Calculated properties

We ran PBE on In2GaN3 (space group No. 8) and found that its formation energy from the elements is 0.0 eV/atom. When RuCuAl4 (space group No. 65) (-1.5% equibiaxial strain in (100)) is calculated with r2SCAN, the cell parameter a is 4.460 Å, the lattice constant b is 8.341 Å, the unit cell dimension c is 4.396 Å, the crystallographic density Dx is 5.534 g/cc, the avg. NN distance rNN is 2.563 Å and the minimum distance from Al to its nearest neighbors is 2.547 Å. We ran GFN1-xTB (tight binding) on ordered MoS0.25Se1.75 (space group No. 156) (+1% equibiaxial strain in (0001)) (remark: doubtful: it relaxed to a cell whose proportions differ from the given one's by over 8%) and found that its calculated minimum direct band gap is 0.584 eV. We ran LDA on KTlIn2C2 (space group No. 187) and found that its mean density of states in a window of roughly ±0.2 eV centred on EF is 0.207 states/eV per atom. We ran HSE06@PBE on ordered W0.25Mo0.75S2 (space group No. 187) (+2% equibiaxial strain in (0001)) and found that its calculated energy gap is 1.1 eV. We ran r2SCAN on ordered In0.8Al0.2N (space group No. 160) and found that its atomic volume is 15 A^3/atom. We ran HSE06 on H4ScNF4 (space group No. 140) and found that its calculated energy gap is 8.2 eV. When ordered Mg0.625Zn0.375O (space group No. 160) (+0.5% equibiaxial strain in (0001)) is calculated with PBE, the cell parameter a is 3.027 Å, the unit cell dimension c is 60.19 Å, the crystallographic density Dx is 4.647 g/cc, the avg. NN distance rNN is 2.143 Å, the minimum distance from O to its nearest neighbors is 2.112 Å and the maximum first-shell bond length around oxygen is 2.207 Å. Experiment gives HgTe (zinc blende, F-43m) a highest zone-centre phonon of 116 cm⁻¹ (film, 1.5 K, resonant Raman scattering). When cinnabar mercury telluride is calculated with PW91 (remark: without LO-TO splitting), the highest Γ-point phonon frequency is 159 cm⁻¹. We ran GW (G0W0 from PBE) on ordered Na0.5Li0.5IrO2 (space group No. 10) (+2.4% equibiaxial strain in (010)) and found that its calculated minimum direct band gap is 2.511 eV. When ordered BaHg0.5Zn0.5O2 (space group No. 3) is calculated with LDA, the reciprocal of the direction-averaged inverse hole effective mass is 5.023 mₑ. When ordered Mg0.5Zn0.5Fe5O8 (space group No. 8) is calculated with PBE+U, the max. atomic spin moment ms is 4.300 μ_B. We ran PBE on Na4MgTe2Cl2 (space group No. 139) (-0.75% [110] uniaxial strain) and found that its energy relative to the unstrained structure is 0.213 meV/atom and its uniaxial stress σ (positive in tension) is -0.347 GPa. We ran PBE on ordered Ga0.25Al0.75 (space group No. 12) and found that its mean density of states in a window of roughly ±0.2 eV centred on EF is 0.409 states/eV per atom. When NiAl (Pm-3m) is measured, a = 2.865 Å (CsCl type) and the density is 5.96 g/cm³ (B2). We ran PBE on CsCl-type nickel monoaluminide and found that its cell parameter a is 2.893 Å, its crystallographic density Dx is 5.876 g/cc, its avg. NN distance rNN is 2.505 Å, its minimum distance from Al to its nearest neighbors is 2.505 Å and its maximum first-shell bond length around aluminum is 2.505 Å. When LiCoGa2 (space group No. 225) is calculated with PBEsol, the C44 is 100.5 GPa, the Voigt-Reuss-Hill Poisson ratio ν_VRH is 0.288, the vL (polycrystal) is 5.359 km s⁻¹, the polycrystalline transverse sound velocity is 2.924 km s⁻¹ and the Debye temperature ΘD from the average sound velocity is 420.2 K.